Computed values

compound  space group  system  method  bulk modulus K [GPa]  observed
tetragonal CoNi12Ge3  P4/mmm  -  DFT (LDA)  241  -
Ag2HgSiTeSe3  Cm  -  r²SCAN+rVV10  39  -
tetragonal V5Sb4  I4/m  no spin  DFT (r2SCAN)  87  -
monoclinic LaCu2O4  C2/c  -  DFT (r2SCAN)  158  -
PrIrCl  R-3m  -  r²SCAN+rVV10  48  -
La3Os2O10  C2/m  -  DFT (r2SCAN)  133  -
Cd5SeS4  Cmc21  -  DFT (r2SCAN)  58  -
MnNi6Al  P4/mmm  -  DFT (r2SCAN)  192  -
1T-CrTe2  -  -  r²SCAN+U+rVV10  39  -
orthorhombic Ga3SiCN3  Pmn21  -  DFT (r2SCAN)  205  -
orthorhombic Sc11Pt4Al9  Cmmm  -  DFT (r2SCAN)  97  -
LiGeAsTe  Pca21  -  DFT (r2SCAN)  33  -
tetragonal ordered Mg0.8Cd0.2S  I-4m2  -  DFT (r2SCAN)  60  -
trigonal NiSnTeO6  P-31c  -  r²SCAN+U  197  -
tetragonal Ag2CuTaTe4  P-42m  -  DFT (r2SCAN)  24  -
orthorhombic Ni2SiO4  Pnma  -  DFT (r2SCAN)  165  bulk modulus 164.5 GPa (Brillouin spectroscopy)
orthorhombic Hf4TlN2  Cmcm  -  DFT (r2SCAN)  181  -
tetragonal BaPd2Zn2  I4/mmm  -  r²SCAN+rVV10  73  -
rhombohedral Mg2NiIrO6  R3  -  r²SCAN+U  165  -
monoclinic CsTe4  P21/c  -  r²SCAN+rVV10  18  -
rhombohedral K4CaBr6  R-3c  -  r²SCAN+rVV10  17  -
AgCuAl2S4  I-42m  -  r²SCAN+rVV10  84  -
orthorhombic Y2Ir3Si5  Ibam  -  DFT (LDA)  185  -
MgZn2(AsO4)2  P21/c  -  DFT (r2SCAN)  75  -